DFT results

Q: What does r2SCAN+rVV10+SOC give for YPt2Sn (P6_3/mmc) (remark: doubtful: it includes the strain energy of another functional's geometry)?
A: The formation energy from the elements is -1.06 eV per atom.

Task: estimate the SevenNet-l3i5 (machine-learned potential) result for MnCoZn2 (I4/mmm) (remark: doubtful: it relaxed to a cell whose proportions differ from the given one's by over 8%).
Answer: formation energy from the elements -0.05 eV per atom

Task: estimate the PET-MAD-S 1.6 (machine-learned potential) result for ZrTi2Nb6 (C2/m).
Answer: formation energy from the elements 0.04 eV per atom

Task: estimate the HSE06 result for ordered CaMgSi0.25Ge0.75 (I4mm).
Answer: formation energy from the elements -0.55 eV per atom

Task: estimate the HSE06 result for BaSrPdGa (R3m) (remark: doubtful: it includes the strain energy of another functional's geometry).
Answer: formation energy from the elements -0.58 eV per atom

Q: What does vdW-DF2 give for Sn3S4Se2 (P3m1)?
A: The formation energy from the elements is -0.35 eV per atom.

Task: estimate the MACE-MPA-0 (machine-learned potential) result for Nb2W2Mo3C7 (P3m1).
Answer: formation energy from the elements -0.13 eV per atom

Q: What does PBEsol give for Mg2Sn2GeO8 (C2)?
A: The formation energy from the elements is -2.02 eV per atom.

When ScZn (Pm-3m) is measured, the formation enthalpy is -83 kJ/mol (298 K, high-temperature direct synthesis calorimetry).
Q: What does SevenNet-l3i5 (machine-learned potential) give for CsCl-type ScZn?
A: The formation energy from the elements is -0.39 eV per atom.

Q: What does r2SCAN give for Cs3Tl2GaO6 (C2/m)?
A: The formation energy from the elements is -1.25 eV per atom.

Task: estimate the HSE06 result for TiNbGaC (P-6m2).
Answer: formation energy from the elements -0.83 eV per atom

Q: What does PBEsol give for Rb2Hg4ScAlTe8 (P222)?
A: The formation energy from the elements is -0.49 eV per atom.

Q: What does r2SCAN+D3(BJ) give for ordered Cd0.2Hg0.6Zn0.2Te (R3m) (remark: doubtful: it includes the strain energy of another functional's geometry)?
A: The formation energy from the elements is -0.30 eV per atom.

Q: What does WC give for KSrSb (P6_3/mmc) (remark: doubtful: it includes the strain energy of another functional's geometry)?
A: The formation energy from the elements is -0.80 eV per atom.

Q: What does PET-OMAD-S+D3(BJ) (machine-learned potential) give for Cs2PtH4 (P42/mnm)?
A: The formation energy from the elements is -0.42 eV per atom.

Task: estimate the PBEsol result for Cs2GeF2Br2Cl2 (Fmmm).
Answer: formation energy from the elements -1.85 eV per atom

Task: estimate the BLYP result for Sr8Ca (I4/mmm).
Answer: formation energy from the elements 0.00 eV per atom

Task: estimate the r2SCAN result for MgCrF6 (P312).
Answer: formation energy from the elements -3.15 eV per atom

Q: What does r2SCAN+rVV10 give for ZnSnO3 (R32)?
A: The formation energy from the elements is -1.79 eV per atom.

Task: estimate the PET-MAD-S 1.6 (machine-learned potential) result for Sn2Ge3Se4Te (Cm).
Answer: formation energy from the elements -0.22 eV per atom

Q: What does LDA give for Mo3VSe4Te4 (P3m1) (remark: doubtful: it includes the strain energy of another functional's geometry)?
A: The formation energy from the elements is -0.49 eV per atom.

Task: estimate the r2SCAN result for ZrNb4Mn5 (P4/mmm) (remark: doubtful: it includes the strain energy of another functional's geometry).
Answer: formation energy from the elements 0.03 eV per atom

Q: What does r2SCAN give for CoAuSn4 (R-3m)?
A: The formation energy from the elements is 0.00 eV per atom.

Q: What does HSE06 give for IrIn2O6 (Pnnm) (remark: doubtful: it includes the strain energy of another functional's geometry)?
A: The formation energy from the elements is -0.98 eV per atom.

Task: estimate the HSE06 result for Ta3WC3 (R3m) (remark: doubtful: it includes the strain energy of another functional's geometry).
Answer: formation energy from the elements -0.47 eV per atom

Q: What does MACE-MPA-0 (machine-learned potential) give for Ba2SrLa4O9 (R3)?
A: The formation energy from the elements is -3.21 eV per atom.

Task: estimate the SevenNet-0 (machine-learned potential) result for Sc2CuAgO4 (C2/m).
Answer: formation energy from the elements -2.35 eV per atom

Task: estimate the PBEsol result for Mn2IrAl (F-43m) (remark: doubtful).
Answer: formation energy from the elements -0.38 eV per atom

Q: What does HSE06 give for Ti4AlCNO (Imm2) (remark: doubtful: it includes the strain energy of another functional's geometry)?
A: The formation energy from the elements is -1.58 eV per atom.

Q: What does WC give for Pd4AlGaS6 (P1) (remark: doubtful: it includes the strain energy of another functional's geometry)?
A: The formation energy from the elements is -0.51 eV per atom.

Q: What does PBEsol give for Ru9Ir (P-6m2)?
A: The formation energy from the elements is -0.01 eV per atom.

Task: estimate the LDA result for a freestanding sheet of TaPdTe5 (Cmcm) (1-layer slab) (remark: doubtful: it includes the strain energy of another functional's geometry).
Answer: formation energy from the elements -0.19 eV per atom